Simulation summary

LDA gives Al1 As1 In3 Sb3 (No. 8) a mean atomic volume of 31 Å3/atom.

r2SCAN-L gives La2PtAl3 (R-3m) (at 0.5 GPa) an electronic DOS in a window of about ±0.2 eV centered on the Fermi energy of 0.528 states/eV per atom.

GGA-PBEsol predicts that O1 Sc6 (No. 162) (at 1 GPa) has a mean atomic volume of 20 Å3/atom.

PET-OMat-S (machine-learned potential) gives Hf1 Ni1 Pt1 Zn1 (No. 216) an elastic stiffness constant C11 of 165.4 GPa, an elastic stiffness constant C12 of 165.9 GPa and an elastic stiffness constant C44 of 40.36 GPa.

HSEsol gives monoclinic gallium monotelluride (+4.5% uniaxial strain along [010]) a calculated E_gap of 1.2 eV. Measurements on unstrained GaTe (C2/m) find a band gap of 1.69 eV (298 K).

r²SCAN gives Ba3 Ca1 S4 (No. 65) (remark: doubtful) a CBM effective mass of 0.45 mₑ.

GGA-PBEsol gives ZnAl2O4 spinel (Fd-3m) (remark: without LO-TO splitting) a top zone-centre optical mode of 751 1/cm. Measurements on it find a highest zone-centre phonon of 758 cm⁻¹ (single crystal, Raman).

HSE06+D3 gives CNH₆F (No. 160) (+1% biaxial strain in the (0001) plane) a mean atomic volume of 8 Å3/atom.

GGA-PBEsol gives Ga1 Nb5 (No. 10) (-0.75% uniaxial strain along [100]) (remark: doubtful: it relaxed to a cell whose proportions differ from the given one's by over 8%; without LO-TO splitting) a top zone-centre optical mode of 244 1/cm.

r²SCAN predicts that Ga2 Mg1 N4 Si1 (No. 25) has a mean atomic volume of 11 Å3/atom.

AM05 gives chalcopyrite-type zinc germanium diphosphide (-1% biaxial strain in the (001) plane) a mean atomic volume of 20 Å3/atom. Experimentally, unstrained ZnGeP2 (I-42d) has a volume of 20.05 Å³/atom (diffraction).

r²SCAN gives B2 Mn2 Si1 (No. 65) a min. optical phonon freq. at Γ (imag. as negative) of 179.3 1/cm.